Formula & Space group & System & expt. & Method & Result \\
\hline
TaNbN2 & P-6m2 & - & - & DFT-PBEsol & lattice parameter a 2.929 Å; cell length c 5.730 Å \\
B1 PbTe & - & - & a = 6.5 Å (cubic), density = 8.16 g/cm³ (given as specific gravity) & DFT-PBE & lattice parameter a 6.569 Å; ρ$_{calc}$ 7.844 g/cm^3; mean nearest-neighbour (NN) spacing 3.285 Å; average bond length from Te to its 6 closest atoms 3.285 Å \\
Al2GaInPAs3 & Amm2, no. 38 & Hg dopant on an Al site, 1 in 8 & - & DFT-PBEsol & lattice parameter a 4.052 Å; unit-cell parameter b 8.131 Å; cell length c 11.49 Å; mean dopant–neighbour distance over the 4 closest atoms 2.581 Å; ΔV$_{atom}$/V$_{atom}$ 0.983 % \\
Ta2O5 & Cmmm & N substituting for O (site 2 of 3), 5% N & - & DFT-PBE & lattice parameter a 3.885 Å; unit-cell parameter b 13.14 Å; cell length c 3.889 Å; mean dopant–neighbour distance over the 3 closest atoms 2.090 Å; ΔV$_{atom}$/V$_{atom}$ 0.577 % \\
WC & #225 & - & a = 4.252 Å (β, B1 (rock-salt), single-phase cubic); WC (hexagonal, P-6m2): density = 15.5 g/cm³ & DFT-PBEsol & lattice parameter a 4.350 Å; ρ$_{calc}$ 15.80 g/cm^3; mean nearest-neighbour (NN) spacing 2.175 Å; average bond length from W to its 6 closest atoms 2.175 Å \\
PbSiGe$_2$ & #31 & Bi$_\text{Pb}$ center, dopant: Bi, 12.5% & - & DFT-PBE & lattice parameter a 4.207 Å; unit-cell parameter b 8.561 Å; cell length c 6.040 Å; mean dopant–neighbour distance over the 4 closest atoms 2.805 Å; ΔV$_{atom}$/V$_{atom}$ 0.679 % \\
ordered Na$_2$S$_{0.5}$Se$_{0.5}$ & #123 & - & - & DFT-r2SCAN & lattice parameter a 4.681 Å; cell length c 6.642 Å; ρ$_{calc}$ 2.316 g/cm^3; mean nearest-neighbour (NN) spacing 2.851 Å; shortest interatomic contact 2.841 Å \\
Al$_2$CTe & #160 & Si$_\text{Al}$ center (4-fold site), 1 of 32 replaced & - & DFT-PBEsol & lattice parameter a 3.621 Å; cell length c 19.95 Å; average distance from the dopant atom to the nearest neighboring atom 1.821 Å; ΔV$_{atom}$/V$_{atom}$ 0.001 % \\
SnGe & P3m1 & - & - & DFT-r2SCAN & lattice parameter a 4.333 Å; cell length c 10.71 Å \\
HfNbSe$_4$ & - & ultrathin sheet & - & DFT-PBE & lattice parameter a 3.618 Å; unit-cell parameter b 6.298 Å; mean nearest-neighbour (NN) spacing 2.637 Å; vertical distance between the top and bottom atoms 3.265 Å; average bond length from Nb to its 6 closest atoms 2.632 Å \\
A15 Nb3Ge & Pm-3n & Al substituting for Ge, 1 in 8 & - & DFT-r2SCAN & lattice parameter a 5.148 Å; mean dopant–neighbour distance over the 12 closest atoms 2.896 Å; ΔV$_{atom}$/V$_{atom}$ 0.245 % \\
LiCrPBr & P3m1 & - & - & DFT-PBEsol & lattice parameter a 3.519 Å; cell length c 6.475 Å \\
InAlTe$_3$ & #8 & - & - & PBE+D3(BJ) & lattice parameter a 7.161 Å; unit-cell parameter b 4.109 Å; cell length c 9.866 Å; ρ$_{calc}$ 6.002 g/cm^3; mean nearest-neighbour (NN) spacing 2.772 Å; conventional unit-cell parameter β 90.14 ° \\
Ag & Fm-3m & - & a = 4.086 Å (fcc), density = 10.5 g/cm³ (bulk) & DFT-PBE & lattice parameter a 4.147 Å; ρ$_{calc}$ 10.04 g/cm^3; mean nearest-neighbour (NN) spacing 2.933 Å; shortest interatomic contact 2.933 Å \\
MoN & #38 & W$_\text{Mo}$ center, biaxial ε$_∥$ = -3% on (10$\bar{1}$0), 25% W & - & DFT-PBEsol & lattice parameter a 2.741 Å; unit-cell parameter b 2.759 Å; cell length c 5.050 Å; mean dopant–neighbour distance over the 6 closest atoms 2.127 Å; ΔV$_{atom}$/V$_{atom}$ 0.308 % \\
ordered PdSe$_{0.75}$S$_{1.25}$ & #146 & - & - & DFT-r2SCAN & lattice parameter a 8.575 Å; cell length c 10.43 Å \\
Mg2Hg2SeTe3 & Pmm2 & - & - & DFT-PBE & lattice parameter a 4.593 Å; unit-cell parameter b 9.200 Å; cell length c 6.392 Å; ρ$_{calc}$ 5.605 g/cm^3; mean nearest-neighbour (NN) spacing 2.748 Å; average bond length from Hg to its 4 closest atoms 2.838 Å \\
ordered TiGe$_{0.75}$Si$_{1.25}$ & #5 & Al$_\text{Ge}$ center (site 2 of 3), 1 of 9 replaced & - & DFT-r2SCAN & lattice parameter a 4.871 Å; unit-cell parameter b 8.375 Å; cell length c 8.634 Å; mean dopant–neighbour distance over the 10 closest atoms 2.714 Å; ΔV$_{atom}$/V$_{atom}$ 0.104 % \\
rutile IrO$_2$ & - & Si$_\text{Ir}$ center, 1 of 8 replaced & - & DFT-r2SCAN & lattice parameter a 4.480 Å; cell length c 3.112 Å; mean dopant–neighbour distance over the 6 closest atoms 1.826 Å; ΔV$_{atom}$/V$_{atom}$ -3.223 % \\
ordered Hf$_{0.5}$Ti$_{0.5}$O$_2$ & #13 & Bi$_\text{Ti}$ center, dopant: Bi, 25% & - & DFT-PBEsol & lattice parameter a 5.550 Å; unit-cell parameter b 5.552 Å; cell length c 5.923 Å; mean dopant–neighbour distance over the 6 closest atoms 2.184 Å; ΔV$_{atom}$/V$_{atom}$ 5.755 % \\
BiSbSeTe$_2$ & #1 & - & - & PBE+D3(BJ) & lattice parameter a 4.240 Å; unit-cell parameter b 7.334 Å; cell length c 10.29 Å \\
rock salt LiCl & #225 & - & a = 5.14 Å (298 K) & DFT-r2SCAN & lattice parameter a 5.113 Å \\
Mo$_2$S$_2$SeTe & - & ultrathin sheet & - & DFT-PBEsol & lattice parameter a 3.256 Å; unit-cell parameter b 5.625 Å; vertical distance between the top and bottom atoms 3.428 Å \\
WMoS$_2$Se$_2$ & #187 & F$_\text{S}$ center, 1 of 8 replaced & - & PBE+D3(BJ) & lattice parameter a 3.209 Å; cell length c 12.37 Å; mean dopant–neighbour distance over the 3 closest atoms 2.291 Å; ΔV$_{atom}$/V$_{atom}$ -0.689 % \\